## Ag₃AuCu₂Sn₂ (space group Amm2, orthorhombic)
PBE+D3(BJ) results
D(E) averaged from about 0.2 eV below to about 0.2 eV above E_F: 0.269 states/eV per atom

## LiNiO2 (space group C2/m), +1.5% biaxial strain in the (100) plane
GGA-PBEsol results
b-axis lattice constant: 2.814 Å
c lattice constant: 5.114 Å
ρ: 4.801 g/cm^3
lab value: unstrained LiNiO2 (R-3m): density = 4.8 g/cm³

## KLaCr₂O₆ (space group P4/mmm, tetragonal), under an applied pressure of 8 GPa
PET-OMat-S (machine-learned potential) results
lowest q = 0 optical phonon frequency ν_opt (minus sign if imaginary): 120.3 1/cm

## ZnAl₆SiN₈ (space group Pm, monoclinic)
GGA-PBE results
remark: without LO-TO splitting
highest optical phonon frequency at Γ: 849 1/cm

## MnFe₂Ni₉ (space group P-3m1, trigonal), (0001) in-plane biaxial strain of +1.5%
MEAM (force field) results
energy relative to the unstrained structure: 5.132 meV atom⁻¹
⟨σ_∥⟩ (tension positive): 4.691 GPa

## GeBiSbTe₄, 2D slab, under an in-plane biaxial strain of +2%
GGA-PBEsol results
remark: doubtful
E_vac − E_VBM: 4.80 eV

## SrHf7 (space group Pmm2), +2.25% biaxial strain in the (001) plane
GGA-PBEsol results
D(E) averaged from about 0.2 eV below to about 0.2 eV above E_F: 0.896 states/eV per atom
energy relative to the unstrained structure: 12.05 meV atom⁻¹
⟨σ_∥⟩ (tension positive): 3.738 GPa

## MoReSn₂S₈ (space group P3m1, trigonal), uniaxial strain ∥ [11-20]: -1.2%
PBE+D3(BJ) results
D(E) averaged from about 0.4 eV below to about 0.4 eV above E_F: 0.227 states/eV per atom
energy relative to the unstrained structure: 1.067 meV atom⁻¹
uniaxial stress (+ tensile, − compressive): -1.492 GPa

## Eu₃MnCoC₆ (space group P6₃/m, hexagonal)
PBE+U results
E_f: 0.07 eV per atom

## Ca₂CdSnF₈ (space group P4mm, tetragonal)
PBE+D3(BJ) results
directional harmonic mean hole mass ⟨1/m_h*⟩⁻¹: 3.203 m0

## YNbO4 (space group Cmmm)
GGA-PBE results
directional harmonic mean hole mass ⟨1/m_h*⟩⁻¹: 2.321 m0

## MoCu₅ (space group R-3c, rhombohedral)
r2SCAN+rVV10 results
D(E) averaged from about 0.4 eV below to about 0.4 eV above E_F: 0.735 states/eV per atom

## wurtzite InSb
PET-MAD-S 1.6+D3(BJ) (machine-learned potential) results
remark: without LO-TO splitting
highest optical phonon frequency at Γ: 179 1/cm
lab value: InSb (F-43m): highest zone-centre phonon = 184.8 cm⁻¹

## Ti₂TaW₃Al₁₀ (space group P4mm, tetragonal)
PET-MAD-S 1.6 (machine-learned potential) results
elastic modulus C11: 160.1 GPa
elastic modulus C12: 163.7 GPa
elastic modulus C13: 82.65 GPa
elastic modulus C33: 245.3 GPa
elastic modulus C44: 89.10 GPa

## HfZrTi2S8 (space group C222)
GGA-PBEsol results
lowest q = 0 optical phonon frequency ν_opt (minus sign if imaginary): -113.4 1/cm

## Al₄PAsSb₂ (space group P3m1, trigonal)
GGA-PBEsol results
remark: doubtful: the gap is so narrow that the bands may be inverted
conduction-band effective mass: 0.21 m0

## MgZnF₄ (space group P-42₁m, tetragonal), (001) in-plane biaxial strain of +1%
PET-OMat-S (machine-learned potential) results
average volume per atom: 11.9 Å3/atom

## Ba₂SrMn₅ (space group Ama2, orthorhombic)
GGA-PBE results
average volume per atom: 26.2 Å3/atom

## Be₄I₅Br₃ (space group P1, triclinic)
PBE+D3(BJ) results
conduction-band effective mass: 0.91 m0

## TaNbO5 (space group Pm), +2% uniaxial strain along [001]
GGA-PBEsol results
conduction-band effective mass: 0.65 m0

## Ag₅NiSn₂ (space group Pm, monoclinic)
GGA-PBEsol results
mean distance between the nickel site and the 12 closest atoms: 2.868 Å

## Ba2CaSn3O9 (space group P-3m1)
SevenNet-0 (machine-learned potential) results
E_f: -2.19 eV per atom

## NbSeS (space group P-6m2, hexagonal)
GGA-PBE results
remark: doubtful: it includes the strain energy of another functional's geometry
E_f: -0.93 eV per atom

## InGa₂SbAs₂ (space group P3m1, trigonal)
LDA results
remark: without LO-TO splitting
highest optical phonon frequency at Γ: 260 1/cm

## WVS₄ (space group P-6m2, hexagonal)
HSE06 results
max. atomic spin moment m_s: 1.124 Bohr magnetons

## In₃PAs₂ (space group I-4m2, tetragonal)
PBE0 results
theoretical E_gap: 1.35 eV
lab value: In3PAs2 (alloy, F-43m): band gap = 0.7 eV (0 K, transmission edge and photoluminescence)

## alpha-LaC₂
LDA results
D(E) averaged from about 0.2 eV below to about 0.2 eV above E_F: 0.325 states/eV per atom
avg. Fermi velocity v_F: 7.587 10⁵ m/s

## Sn₂GeSeTe₂ (space group P3m1, trigonal), (0001) in-plane biaxial strain of -0.5%
GGA-PBEsol results
a-axis lattice constant: 4.241 Å
c lattice constant: 10.69 Å
ρ: 6.422 g/cm^3
average distance from each atom to its closest neighbor: 2.924 Å
shortest center-to-vertex distance in the Te coordination polyhedron: 2.876 Å
longest center-to-vertex distance in the Te coordination polyhedron: 3.228 Å

## Sr2TiFeO6 (space group Fm-3m), -1.5% uniaxial strain along [110]
r²SCAN results
uniaxial stress (+ tensile, − compressive): -3.848 GPa

## SnPtS₄ (space group P2/m, monoclinic)
PET-OMat-S+D3(BJ) (machine-learned potential) results
lowest q = 0 optical phonon frequency ν_opt (minus sign if imaginary): 102.2 1/cm

## Ta₃C₂ (space group P6₃/mmc, hexagonal)
AM05 results
remark: doubtful: the k-mesh, or the interpolation on it, may be too coarse
D(E) averaged from about 0.2 eV below to about 0.2 eV above E_F: 0.569 states/eV per atom

## NbMoN₂ (space group P3m1, trigonal)
PET-MAD-S 1.6 (machine-learned potential) results
remark: without LO-TO splitting
highest optical phonon frequency at Γ: 678 1/cm